NaCa$_{4}$(BO$_{3}$)$_{3}$ in Ama2
functional: r²SCAN
bulk over shear modulus: 2.25
longitudinal sound speed: 7.09 km/s
transverse sound speed: 3.74 km/s
mean sound speed: 4.19 km/s
Debye temperature: 554 K
minimum lattice thermal conductivity: 1.6 W/(m K)

PuSe in R-3m
functional: r²SCAN
remark: metallic, and in good metals electrons carry most of the heat
bulk over shear modulus: 1.45
longitudinal sound speed: 3.41 km/s
transverse sound speed: 2.04 km/s
mean sound speed: 2.26 km/s
Debye temperature: 228 K
minimum lattice thermal conductivity: 0.48 W/(m K)

Be in Im-3m
functional: r²SCAN
remark: metallic, and in good metals electrons carry most of the heat
bulk over shear modulus: 1.53
longitudinal sound speed: 11.4 km/s
transverse sound speed: 6.76 km/s
mean sound speed: 7.49 km/s
Debye temperature: 1123 K
minimum lattice thermal conductivity: 3.5 W/(m K)
experimental value: Be (P63/mmc): longitudinal speed of sound = 12800 m/s (293 K), mean speed of sound = 9.665 km/s (Debye average of CRC Handbook measured speeds), Debye temperature = 1000 K (calorimetric, specific heat); Be (phase not stated): transverse speed of sound = 8880 m/s (isotropic, derived from tabulated elastic moduli)

ErNiGe$_{2}$ in Cmcm
functional: r²SCAN
remark: metallic, and in good metals electrons carry most of the heat
bulk over shear modulus: 2.71
longitudinal sound speed: 4.34 km/s
transverse sound speed: 2.16 km/s
mean sound speed: 2.42 km/s
Debye temperature: 280 K
minimum lattice thermal conductivity: 0.72 W/(m K)

TmIn$_{3}$ in Pm-3m
functional: r²SCAN
remark: metallic, and in good metals electrons carry most of the heat
bulk over shear modulus: 2.44
longitudinal sound speed: 3.30 km/s
transverse sound speed: 1.70 km/s
mean sound speed: 1.90 km/s
Debye temperature: 196 K
minimum lattice thermal conductivity: 0.45 W/(m K)

Fe$_{2}$CoRhN in P4/mmm
functional: r²SCAN
remark: metallic, and in good metals electrons carry most of the heat
bulk over shear modulus: 2.23
longitudinal sound speed: 6.38 km/s
transverse sound speed: 3.38 km/s
mean sound speed: 3.78 km/s
Debye temperature: 504 K
minimum lattice thermal conductivity: 1.5 W/(m K)

Ni3IrSi2 in Pmc21
functional: r²SCAN
remark: metallic, and in good metals electrons carry most of the heat
bulk over shear modulus: 3.12
longitudinal sound speed: 5.80 km/s
transverse sound speed: 2.75 km/s
mean sound speed: 3.09 km/s
Debye temperature: 407 K
minimum lattice thermal conductivity: 1.2 W/(m K)

La4Pd3Al in Pmm2
functional: r²SCAN
remark: metallic, and in good metals electrons carry most of the heat
bulk over shear modulus: 3.96
longitudinal sound speed: 3.35 km/s
transverse sound speed: 1.46 km/s
mean sound speed: 1.65 km/s
Debye temperature: 164 K
minimum lattice thermal conductivity: 0.39 W/(m K)

Ti$_{3}$VFe$_{4}$ in P4/mmm
functional: r²SCAN
remark: metallic, and in good metals electrons carry most of the heat
bulk over shear modulus: 1.47
longitudinal sound speed: 5.65 km/s
transverse sound speed: 3.38 km/s
mean sound speed: 3.74 km/s
Debye temperature: 469 K
minimum lattice thermal conductivity: 1.2 W/(m K)

Ca$_{2}$Zn in C2/m
functional: r²SCAN
remark: metallic, and in good metals electrons carry most of the heat
bulk over shear modulus: 2.64
longitudinal sound speed: 3.80 km/s
transverse sound speed: 1.91 km/s
mean sound speed: 2.14 km/s
Debye temperature: 201 K
minimum lattice thermal conductivity: 0.42 W/(m K)

Mg$_{5}$Ag$_{6}$In in Immm
functional: r²SCAN
remark: metallic, and in good metals electrons carry most of the heat
bulk over shear modulus: 2.35
longitudinal sound speed: 4.15 km/s
transverse sound speed: 2.16 km/s
mean sound speed: 2.42 km/s
Debye temperature: 273 K
minimum lattice thermal conductivity: 0.68 W/(m K)

terbium nickel germanide (TbNi₂Ge₂) in I4/mmm, No. 139
functional: r²SCAN
remark: metallic, and in good metals electrons carry most of the heat
bulk over shear modulus: 2.36
longitudinal sound speed: 4.82 km/s
transverse sound speed: 2.51 km/s
mean sound speed: 2.81 km/s
Debye temperature: 332 K
minimum lattice thermal conductivity: 0.86 W/(m K)